Calculated properties

SevenNet-0+D3(BJ) (machine-learned potential) predicts that cubic perovskite AlYO<sub>3</sub> (Pm-3m, cubic) has a formation energy per atom of -3.35 eV per atom. As measured, AlYO3 (perovskite, Pnma) has a formation enthalpy of -1813.4 kJ/mol (298 K).

DFT-r2SCAN gives W2SeTe3 (P3m1) (remark: doubtful: it includes the strain energy of another functional's geometry) a formation energy per atom of -0.21 eV per atom.

DFT (LDA) predicts that MgZrO3 (P4mm) (remark: doubtful) has a formation energy per atom of -3.15 eV per atom.

SevenNet-0 (machine-learned potential) gives PbSnO2S (P4/mmm) a formation energy per atom of -0.86 eV per atom.

DFT-r2SCAN gives Pb6Cd2S3Se5 (Pm) a formation energy per atom of -0.66 eV per atom.

DFT-PBE gives T′-CuLa<sub>2</sub>O<sub>4</sub> (I4/mmm, tetragonal) (remark: doubtful: it includes the strain energy of another functional's geometry) a formation energy per atom of -2.65 eV per atom.

PBE+U gives Ta<sub>2</sub>Mn<sub>2</sub>CaO<sub>9</sub> (Cmc2<sub>1</sub>, orthorhombic) a formation energy per atom of -2.88 eV per atom.

PBE+D3(BJ) predicts that TaW2MoS8 (Pmm2) has a formation energy per atom of -1.01 eV per atom.

PET-OMat-S (machine-learned potential) predicts that Cs2LiBiBr6 (P4/mmm) has a formation energy per atom of -1.44 eV per atom.

DFT-r2SCAN predicts that NiPdRuSi<sub>6</sub> (Imm2, orthorhombic) has a formation energy per atom of -0.31 eV per atom.

DFT-PBE predicts that cubic PbZrO3 (Pm-3m) (remark: doubtful: it includes the strain energy of another functional's geometry) has a formation energy per atom of -2.43 eV per atom.

DFT (LDA) gives CdMg4SeTe4 (R-3m) a formation energy per atom of -0.75 eV per atom.

DFT-PBEsol predicts that BiKF6 (#132) has a formation energy per atom of -2.21 eV per atom.

revPBE predicts that In2MnFeO6 (R3) (remark: not the ground state; doubtful: it includes the strain energy of another functional's geometry) has a formation energy per atom of -1.36 eV per atom.

DFT-PBEsol gives Ru<sub>2</sub>SrBaO<sub>6</sub> (Amm2, orthorhombic) a formation energy per atom of -1.81 eV per atom.

DFT-PBE gives Hf<sub>2</sub>SiGe (Pmmm, orthorhombic) a formation energy per atom of -0.45 eV per atom.

revTPSS gives PdLi (P-6m2, hexagonal) a formation energy per atom of -0.33 eV per atom.

DFT (LDA) gives GeBi<sub>4</sub>Te<sub>7</sub> (P-3m1, trigonal) (remark: doubtful: it includes the strain energy of another functional's geometry) a formation energy per atom of -0.17 eV per atom. Experimentally, GeBi4Te7 (P-3m1) has a formation enthalpy of -191 kJ/mol, or -0.165 eV/atom (quantitative DTA).

DFT-PBEsol predicts that LiHTa2O6 (R3) (remark: doubtful: it includes the strain energy of another functional's geometry) has a formation energy per atom of -2.47 eV per atom.

DFT-PBE gives Ga5P3As2 (I-4m2) a formation energy per atom of -0.38 eV per atom.

DFT-PBEsol predicts that CuCo (P4/nmm, tetragonal) (remark: doubtful: it includes the strain energy of another functional's geometry) has a formation energy per atom of 0.11 eV per atom.

DFT-PBE gives ScLaO<sub>3</sub> (C2/m, monoclinic) a formation energy per atom of -3.38 eV per atom.

PET-MAD-S 1.6+D3(BJ) (machine-learned potential) predicts that GaIn<sub>3</sub>Se<sub>2</sub>S<sub>2</sub> (P3m1, trigonal) has a formation energy per atom of -0.71 eV per atom.

DFT-PBEsol gives BeNaRbF<sub>4</sub> (P6<sub>3</sub>, hexagonal) a formation energy per atom of -2.99 eV per atom.

DFT-PBE predicts that Al<sub>2</sub>In<sub>2</sub>Eu (Imm2, orthorhombic) has a formation energy per atom of -0.22 eV per atom.

SevenNet-l3i5 (machine-learned potential) gives KLaZr2O6 (P4/mmm) a formation energy per atom of -3.13 eV per atom.

DFT-PBE gives ZrMg<sub>2</sub>GeO<sub>6</sub> (R3, rhombohedral) a formation energy per atom of -2.59 eV per atom.

DFT-PBEsol predicts that Y<sub>2</sub>MgGeO<sub>6</sub> (P4/mmm, tetragonal) has a formation energy per atom of -2.72 eV per atom.

rev-vdW-DF2 gives PdMoGe (P4/nmm, tetragonal) a formation energy per atom of -0.06 eV per atom.

DFT-PBEsol gives Ti<sub>3</sub>SnO<sub>8</sub> (P-4, tetragonal) a formation energy per atom of -2.57 eV per atom.

vdW-DF predicts that NiCo<sub>2</sub>Ir (P2<sub>1</sub>/m, monoclinic) (remark: doubtful: it includes the strain energy of another functional's geometry) has a formation energy per atom of 0.08 eV per atom.

PW91 gives NiFe (Pm-3m, cubic) a formation energy per atom of 0.04 eV per atom.